Task: estimate the r2SCAN meta-GGA result for Co3GeSi (No. 63) (treated as non-magnetic).
Answer: density of states N(E) averaged over approximately E_F ± 0.4 eV 0.740 states/eV per atom and energy difference ΔE relative to the calculation started from ferromagnetic (FM) order 64.30 meV per Co atom

Q: What does evGW0@r2SCAN give for Ga2Al3PAs4 (No. 44)?
A: The calculated E_gap is 2.0 eV.

Q: What does SG4 give for NaBa4Ta3O12 (No. 229) (shear strain of +4.5% between the [110] and [001] directions)?
A: The calculated E_gap is 2.9 eV.

Q: What does r2SCAN+rVV10 give for LiZrCoPb (No. 93)?
A: The atomic volume is 17 Å3/atom.

Task: estimate the PET-OMAD-S (machine-learned potential) result for Ag2Ga2STe3 (P1) (P1 order with 67% unlike pairs).
Answer: relative energy vs. C2 ordering -0.093 meV atom⁻¹

Q: What does r2SCAN+D3(BJ) give for NbZr2Ru4Ge2Si2 (No. 71)?
A: The ΔH_f is -0.7 eV atom⁻¹.

Task: estimate the rSCAN result for UNi2Sn (Fm-3m).
Answer: atomic volume 17 Å3/atom
In experiments on it, the volume is 17.05 Å³/atom (diffraction).

Q: What does DFT (PBEsol) give for FePt6Au (No. 139) (cell parameters taken from FePt6Cu)?
A: The calculated E_gap is 0.0 eV.